First-principles data

* orthorhombic Ge$_{2}$NiPt (space group Pmc2$_{1}$), +1% uniaxial strain along [100]: RPBE calculated band gap 0.00 eV
* Bi$_{3}$S$_{6}$Sb, sheet: r2SCAN calculated band gap 1.15 eV
* HfTaAlC (space group P63mc): r2SCAN cell volume per atom 15.2 A^3/atom
* trigonal Al$_{3}$In$_{3}$P$_{2}$Sb$_{4}$ (space group P3m1), at 1 GPa: PBEsol cell volume per atom 28.3 A^3/atom
* wurtzite GaP (space group P63mc): PBE calculated density 4.012 g/cm³, ⟨d$_{NN}$⟩ 2.381 Å, lattice constant a 3.880 Å, lattice constant c 6.393 Å, shortest distance between gallium and a neighbouring atom 2.381 Å [measured: GaP (F-43m): density 4.13 g/cm³ (theoretical density); GaP (P63mc): a = 3.842, c = 6.335 Å (nanostructure, synchrotron X-ray diffraction)]
* MoS$_{2}$, sheet: PBEsol electron affinity (EA) 4.15 eV
* spinel Ga$_{2}$O$_{4}$Zn (space group Fd$\bar{3}$m), +3.6% uniaxial strain along [111]: LDA calculated minimum vertical band gap 2.523 eV
* rhombohedral Ni$_{3}$O$_{6}$S (space group R3), +1.5% biaxial strain in the (0001) plane: LDA+U (remark: not the ground state) largest atomic spin magnetic moment 1.706 μ_B
* Zr3TaC4 (space group Pm-3m): r2SCAN bulk modulus 257 GPa
* 4H-SZn, +3% biaxial strain in the (0001) plane, other dimensions held: r2SCAN (remark: doubtful) strain energy 19.17 meV/atom
* Sc$_{2}$SeTe$_{2}$, sheet: PBE ionization potential (IP) 5.30 eV
* monoclinic ordered Zr$_{0.25}$Ti$_{0.75}$GeSi (space group C2), -1% uniaxial strain along [001]: PET-MAD-S 1.6 (machine-learned potential) strain energy 1.313 meV/atom, uniaxial stress σ (positive in tension) -2.709 GPa
* triclinic NbO$_{4}$Sb (space group P$\bar{1}$), on the lattice of AsNbO4: r2SCAN total (electronic + ionic) dielectric constant 27.8
* tetragonal O$_{2}$Zr (space group P4$_{2}$/nmc): PBE0@PBE calculated minimum vertical band gap 6.884 eV [measured: O2Zr (tetragonal, P42/nmc): smallest direct gap 5.87 eV (film, nanostructure, 5 nm layers in Al2O3 nanolaminate, Al2O3 absorption subtracted, optical transmission and reflection)]
* PbSiP2 (space group P3m1), -0.8% biaxial strain in the (0001) plane: HSEsol calculated band gap 0.60 eV
* orthorhombic ordered Zr$_{0.5}$Ti$_{0.5}$Si (space group Pmc2$_{1}$), -1.2% biaxial strain in the (001) plane: SevenNet-l3i5 (machine-learned potential) strain energy 3.411 meV/atom, average in-plane stress (tensile positive) -2.794 GPa